First-principles data

crystal & symmetry & case & functional & cell volume per atom [A^3/atom] & expt. \\
\hline
Ga3LaZn2 & #191 & - & OFR2 & 18.4 & - \\
Al5N4P & #44 & - & r2SCAN meta-GGA & 12.0 & - \\
Hf2N2S & Immm & -1.2% uniaxial strain along [010] & DFT (PBEsol) & 16.3 & - \\
Cl3LiPb & #6 & - & optB86b-vdW & 27.1 & - \\
Mg6O8Ti & #225 & - & HSE06 hybrid DFT & 10.0 & - \\
Ga3NSb2 & #119 & - & r2SCAN meta-GGA & 21.9 & - \\
Bi2EuK3S6 & #12 & - & HSE06 hybrid DFT & 27.2 & - \\
Hf4S6Se4Sn & #156 & - & r²SCAN+D3(BJ)-ATM & 23.9 & - \\
Mo2S8TaV & #25 & - & DFT-LDA & 16.9 & - \\
CaPbO3 & C2/m & - & r²SCAN+rVV10 & 15.1 & - \\
BaCO3 & R3m & -0.5% biaxial strain in the (0001) plane & DFT (PBEsol) & 14.7 & unstrained BaCO3 (Pnma): volume 15.23 Å³/atom (298 K, diffraction) \\
Al4CuIr2Mo & #99 & - & PET-OMat-S (machine-learned potential) & 14.0 & - \\
F8MgNbO2V & #8 & under uniaxial strain of +1.2% in the [100] direction & rVV10 & 15.2 & - \\
AuBa2P & #225 & +0.75% isotropic strain within the (111) plane & MACE-MPA-0 (machine-learned potential) & 31.7 & - \\
Al2NP & #156 & - & BEEF-vdW & 15.3 & - \\
Zn4S2SeTe & Pm & -1.6% uniaxial strain along [100] & DFT (PBEsol) & 21.8 & - \\
ordered Hf0.5Zr1.5In & #164 & - & r2SCAN meta-GGA & 22.2 & - \\
KNbO6Sc2 & #146 & - & r2SCAN meta-GGA & 12.8 & - \\
BaGa4O8Sr & #162 & - & DFT (PBEsol) & 14.5 & - \\
HgSe4SiTl2 & #121 & at p = 2 GPa & DFT (PBEsol) & 24.7 & - \\
Al4HfO10Ti & #38 & - & PBE0-1/3 & 10.5 & - \\
ordered Al0.5Ga0.5Te & #123 & - & OFR2 & 24.3 & - \\
BaNi3Cu2 & P6/mmm & - & rev-vdW-DF2 & 15.4 & - \\
chalcopyrite MgP2Si & #122 & under uniaxial strain of +2% in the [100] direction & PET-OMat-S (machine-learned potential) & 21.3 & unstrained MgP2Si (I-42d): volume 20.65 Å³/atom (diffraction) \\